Computed values

Q: What does GGA-PBEsol give for PtAgCuAl (No. 47) ((001) in-plane biaxial strain of +0.8%)?
A: The electronic DOS in a window of about ±0.2 eV centered on the Fermi energy is 0.380 states/eV per atom, the average v_F is 6.908 10⁵ m/s, the strain energy is 1.217 meV per atom and the mean in-plane normal stress in the tension-positive convention is 1.732 GPa.

Task: estimate the TM result for BaCo2Ge (No. 194) (at a pressure of 1.5 GPa).
Answer: electronic DOS in a window of about ±0.2 eV centered on the Fermi energy 0.899 states/eV per atom, spin polarisation of the electronic states near the Fermi level -27.89 % and largest local spin magnetic moment μ_spin 1.399 μ_B

Task: estimate the rVV10 result for Pt2ZnIn2 (P-3m1) (at 8 GPa).
Answer: electronic DOS in a window of about ±0.2 eV centered on the Fermi energy 0.295 states/eV per atom

Q: What does AM05+SOC give for TiOsFeAl (No. 216)?
A: The electronic DOS in a window of about ±0.2 eV centered on the Fermi energy is 0.850 states/eV per atom, the largest local spin magnetic moment μ_spin is 0.798 μ_B and the max. abs. orbital moment on a single atom is 0.075 μ_B.

Q: What does r²SCAN give for Co4Ag3Al (No. 8) (spin polarization neglected)?
A: The electronic DOS in a window of about ±0.2 eV centered on the Fermi energy is 1.243 states/eV per atom and the energy difference ΔE relative to the calculation started from ferromagnetic (FM) order is 493.8 meV per Co atom.

Task: estimate the TM result for LaNiO3 (No. 167).
Answer: electronic DOS in a window of about ±0.2 eV centered on the Fermi energy 0.315 states/eV per atom

Task: estimate the GGA-PBEsol result for PtCu6 (No. 148) (keeping the NiCu6 lattice).
Answer: electronic DOS in a window of about ±0.2 eV centered on the Fermi energy 0.299 states/eV per atom, arithmetic mean of the Voigt and Reuss shear moduli 71.28 GPa, polycrystalline Young's modulus (Hill) 195.8 GPa, C11 385.2 GPa, C12 206.2 GPa and C13 178.4 GPa

Q: What does r²SCAN+rVV10 give for Ca8Co (Fm-3m) (-1.5% uniaxial strain along [110]) (remark: doubtful)?
A: The electronic DOS in a window of about ±0.2 eV centered on the Fermi energy is 0.755 states/eV per atom.

Task: estimate the HSEsol result for Ti3SiB (No. 63) (at a pressure of 2 GPa).
Answer: electronic DOS in a window of about ±0.2 eV centered on the Fermi energy 0.464 states/eV per atom

Task: estimate the MS-B86bl result for plutonium diselenide (No. 129).
Answer: electronic DOS in a window of about ±0.2 eV centered on the Fermi energy 2.054 states/eV per atom, spin polarisation of the electronic states near the Fermi level 93.23 % and largest local spin magnetic moment μ_spin 5.086 μ_B

Q: What does r²SCAN give for hcp nickel (+1.5% [0001]/[1-100] shear strain)?
A: The electronic DOS in a window of about ±0.2 eV centered on the Fermi energy is 1.514 states/eV per atom, the average v_F is 2.715 10⁵ m/s, the spin polarisation of the electronic states near the Fermi level is -80.68 %, the largest local spin magnetic moment μ_spin is 0.721 μ_B, the strain energy is 0.437 meV per atom and the shearing stress is 0.865 GPa.
Experiment gives unstrained Ni (Fm-3m) an ordered moment of 0.62 μB (for Ni, neutron scattering).

Task: estimate the HSE result for zirconium monosulfide (No. 129).
Answer: electronic DOS in a window of about ±0.2 eV centered on the Fermi energy 0.501 states/eV per atom

Task: estimate the r²SCAN+SOC result for YLuAu6 (No. 25) (ε_[001] = +1.5%, uniaxial).
Answer: electronic DOS in a window of about ±0.2 eV centered on the Fermi energy 0.324 states/eV per atom, strain energy 1.494 meV per atom and uniaxial stress (tension positive) 1.633 GPa

Q: What does WC give for trigonal barium disilicide (No. 164) (ε_[1-100] = -2%, uniaxial)?
A: The electronic DOS in a window of about ±0.2 eV centered on the Fermi energy is 0.320 states/eV per atom, the average v_F is 5.709 10⁵ m/s, the strain energy is 2.894 meV per atom and the uniaxial stress (tension positive) is -1.727 GPa.

Q: What does HSE give for MnNi7 (No. 225) (at a pressure of 16 GPa)?
A: The electronic DOS in a window of about ±0.2 eV centered on the Fermi energy is 0.376 states/eV per atom, the spin polarisation of the electronic states near the Fermi level is -40.45 % and the largest local spin magnetic moment μ_spin is 3.806 μ_B.

Q: What does r²SCAN give for MgCd2Hg2Te5 (No. 12) (at a pressure of 8 GPa)?
A: The electronic DOS in a window of about ±0.2 eV centered on the Fermi energy is 0.371 states/eV per atom.

Task: estimate the r²SCAN result for CoPt2Fe (P4/mmm).
Answer: electronic DOS in a window of about ±0.2 eV centered on the Fermi energy 0.647 states/eV per atom, average v_F 4.565 10⁵ m/s, spin polarisation of the electronic states near the Fermi level -55.49 % and largest local spin magnetic moment μ_spin 3.224 μ_B

Task: estimate the r²SCAN result for Hf3Ga2 (No. 127) ((001) in-plane biaxial strain of +2%).
Answer: electronic DOS in a window of about ±0.2 eV centered on the Fermi energy 0.925 states/eV per atom and mean in-plane normal stress in the tension-positive convention 1.136 GPa

Q: What does r²SCAN give for La2NiVO6 (No. 148) (remark: doubtful: the run may have ended in a false, metastable or unconverged electronic or spin state)?
A: The electronic DOS in a window of about ±0.2 eV centered on the Fermi energy is 0.470 states/eV per atom and the spin polarisation of the electronic states near the Fermi level is -100 %.

Task: estimate the rSCAN result for Cd3PbSe4 (No. 221) (keeping the Cd3PbS4 lattice).
Answer: electronic DOS in a window of about ±0.2 eV centered on the Fermi energy 0.121 states/eV per atom

Task: estimate the r²SCAN result for V3Re4Si (No. 47).
Answer: electronic DOS in a window of about ±0.2 eV centered on the Fermi energy 0.487 states/eV per atom

Q: What does GGA-PBEsol give for MnFe5Pd2 (No. 47)?
A: The electronic DOS in a window of about ±0.2 eV centered on the Fermi energy is 0.823 states/eV per atom, the spin polarisation of the electronic states near the Fermi level is -43.61 % and the largest local spin magnetic moment μ_spin is 3.342 μ_B.

Task: estimate the LDA result for NbPt2Co (P4/mmm).
Answer: electronic DOS in a window of about ±0.2 eV centered on the Fermi energy 0.419 states/eV per atom and average v_F 2.854 10⁵ m/s

Q: What does HSE give for TiNb4C4 (No. 87) (ε = +2% along [110], all other strain components zero)?
A: The electronic DOS in a window of about ±0.2 eV centered on the Fermi energy is 0.368 states/eV per atom.